Computed values

Task: estimate the PET-OMAD-S (machine-learned potential) result for Cu₄InO₈Y₃ [R3̄m].
Answer: Voigt–Reuss–Hill shear modulus 40.15 GPa, Young's modulus (Voigt–Reuss–Hill average) 108.7 GPa, second-order elastic constant C11 177.9 GPa, second-order elastic constant C12 67.63 GPa, second-order elastic constant C13 95.39 GPa and second-order elastic constant C33 286.4 GPa

Task: estimate the DFT (r2SCAN) result for Cl₄CsK₂Tl [P2/m].
Answer: lowest zone-centre optic mode frequency (negative when imaginary) 31.24 1/cm, direction-averaged optical dielectric constant 2.635 and long-wavelength index of refraction (isotropic average) 1.623

Q: What does DFT (r2SCAN) give for Ag₂MgSr₃ [P4/mmm]?
A: The product of resistivity and electron mean free path along the c direction is 14.85 10⁻¹⁶ Ω m².

Task: estimate the GW (G0W0@HSE06) result for Zn4SSe3 [P3m1].
Answer: calculated E_g 3.0 eV

Q: What does DFT (r2SCAN) give for KO₃Ta [Pm3̄m] (initial space group P4mm)?
A: The direction-averaged optical dielectric constant is 4.909, the long-wavelength index of refraction (isotropic average) is 2.216 and the extraordinary minus ordinary refractive index is 0.000.
In the lab, it shows an electronic permittivity of 4.3 (single crystal, infrared reflectivity) and a refractive index of 2.2256 (single crystal, at 633 nm, refractive index at 1539 nm).

Task: estimate the HSE06@PBE result for LaO₂Rb [R3̄m].
Answer: calculated E_g 4.9 eV

Q: What does DFT (r2SCAN) give for LaNRh₂Si₂ [I4/mmm] (+4.5% biaxial strain parallel to (100))?
A: The c-axis lattice parameter is 12.26 Å, the D_calc is 6.952 g cm⁻³, the average nearest-neighbor distance is 2.150 Å, the minimum distance from La to its nearest neighbors is 2.850 Å, the first-shell La bond distance (max.) is 2.850 Å and the strain perpendicular to the (100) plane is -4.565 %.

Q: What does r2SCAN+rVV10 give for CdCu₂S₄Si [Pc]?
A: The hole eff. mass (directional harmonic avg.) is 0.708 m_0.

Task: estimate the DFT (r2SCAN) result for AuPdSi₂Sr [I4̄m2].
Answer: D_calc 7.774 g cm⁻³, average nearest-neighbor distance 2.648 Å, unit-cell parameter a 4.373 Å, c-axis lattice parameter 9.991 Å and mean distance d_avg of the 4 nearest atoms from the Pd site 2.537 Å

Q: What does DFT (PBEsol) give for Hf₂RuZn [Fm3̄m]?
A: The second-order elastic constant C44 is 56.81 GPa, the Poisson's ratio (Voigt–Reuss–Hill average) is 0.364, the longitudinal wave velocity of the polycrystalline aggregate is 4.249 km/s, the transverse wave speed c_T in a polycrystalline solid is 1.962 km/s and the Debye temperature (elastic) is 255.6 K.

Q: What does r2SCAN+rVV10 give for GeSe [Pmmn]?
A: The frequency of the highest optical mode at Γ in the computed cell is 130.7 1/cm.

Task: estimate the rVV10 result for NbS₂Se₂Sn [P3̄m1].
Answer: heat of formation -0.6 eV/atom